Crystal & Space group & Case & Theory & Remark & Result & measured \\
\hline
HMnSe2 & Cmcm & - & PET-OMat-S (machine-learned potential) & without LO-TO splitting & highest phonon wavenumber at q = 0 (without LO–TO splitting) 952 1/cm & - \\
InGa$_5$Te$_5$Se & - & atomically thin sheet, +2.25% biaxial strain in its plane & RPBE & doubtful & electron affinity 4.06 eV & - \\
SrZnSeTe & R3m & - & PBEsol & - & volume 26.6 Å^3/atom & - \\
BN & - & atomically thin sheet & r2SCAN & - & electron affinity 0.80 eV & - \\
Hg2Zn5S6Te & R3m & +2% biaxial strain in the (0001) plane & SevenNet-l3i5 (machine-learned potential) & - & E(ε) − E(0) 5.412 meV/atom; average in-plane normal stress (+ tensile, − compressive) 1.813 GPa & - \\
Fe$_3$Co$_2$Pd & P4/mmm & - & revPBE & - & magnetic moment 2.06 μ_B/atom & - \\
B2 AuZn & Pm-3m & - & PBE & - & density of states within about 0.4 eV of the Fermi energy 0.238 states/eV per atom & - \\
GaAl2N2P & P21 & +3% uniaxial strain along [100] & PET-OMAD-S (machine-learned potential) & - & E(ε) − E(0) 7.893 meV/atom; uniaxial stress (tension positive) 6.437 GPa & - \\
MgTi$_2$O$_5$ & Cmc2$_1$ & - & revPBE & doubtful: it includes the strain energy of another functional's geometry & formation enthalpy -2.81 eV per atom & MgTi2O5 (Cmcm): formation enthalpy = -2508.1 kJ/mol (298 K) \\
NbSi$_2$C$_3$ & P3m1 & - & PBE & doubtful: the average over energy may be far from the value at the Fermi level itself, and can even change the other way & density of states within about 0.4 eV of the Fermi energy 0.303 states/eV per atom & - \\
MoAl3 & I4/mmm & -0.8% uniaxial strain along [110] & PBEsol & - & volume 14.7 Å^3/atom & unstrained MoAl3 (Cm): volume = 15.11 Å³/atom (diffraction) \\
MgCd$_2$ZnO$_4$ & P3m1 & -1.5% biaxial strain in the (11-20) plane, other dimensions held & HSE06@PBE & - & calculated lowest direct band-gap energy E$_{dir}$ 1.794 eV & - \\
InSbSe$_2$Te & R3m & - & PBE+D3(BJ) & - & lowest optical-branch frequency at the BZ center (negative for an imaginary mode) 44.66 1/cm & - \\
cubic BaTiO$_3$ & Pm$\bar{3}$m & +2% biaxial strain in the (111) plane & LDA & - & hole effective mass (harmonic mean over directions) 1.171 m₀ & - \\
H$_2$CoO$_2$ & P$\bar{3}$m1 & +1.6% biaxial strain in the (0001) plane, other dimensions held & optB88-vdW & - & spin polarization ratio near the Fermi energy -99.95 %; largest local spin magnetic moment μ$_{spin}$ 2.620 Bohr magnetons; E(ε) − E(0) 3.123 meV/atom; average in-plane normal stress (+ tensile, − compressive) 2.995 GPa & - \\
ZrS$_2$ & - & atomically thin sheet, on the lattice of TiS2 & PBE & - & mean distance to the closest neighbouring atom 2.520 Å; vertical height h between the lowest and highest atoms 3.147 Å; avg. NN distance at the Zr site (6 neighbors) 2.520 Å & - \\
TaAl & Cmmm & - & PET-OMAD-S (machine-learned potential) & doubtful: it relaxed to a cell whose proportions differ from the given one's by over 8% & lowest optical-branch frequency at the BZ center (negative for an imaginary mode) 223.6 1/cm & - \\
BaSrFeBiO$_6$ & F$\bar{4}$3m & at 4 GPa & PBEsol & not the ground state; doubtful & density of states within about 0.2 eV of the Fermi energy 0.172 states/eV per atom; spin polarization ratio near the Fermi energy -81.84 % & - \\
rock-salt TmN & - & - & PBEsol & not the ground state; without LO-TO splitting & highest phonon wavenumber at q = 0 (without LO–TO splitting) 272 1/cm & - \\
Ta$_5$Nb$_2$Ru$_7$ & P4/mmm & - & revPBE & - & density of states within about 0.4 eV of the Fermi energy 0.829 states/eV per atom & - \\
W2Cu3Co3 & Amm2 & - & PET-OMat-S (machine-learned potential) & - & G$_H$ 77.95 GPa; Hill-averaged Young's modulus 208.7 GPa; Poisson's ratio from the Hill-averaged bulk and shear moduli 0.339; longitudinal wave velocity of the polycrystalline aggregate 5.065 km s⁻¹; polycrystalline shear wave velocity 2.500 km s⁻¹; Debye temperature from elastic wave velocities 362.6 K & - \\
HfVN$_2$ & P$\bar{3}$m1 & - & PW91 & - & magnetic moment 0.29 μ_B/atom & - \\
FeRu & Pm-3m & - & MS2 & - & magnetic moment 1.32 μ_B/atom & - \\
TiNbMo$_2$ & Imm2 & - & PBEsol & - & formation enthalpy -0.13 eV per atom & - \\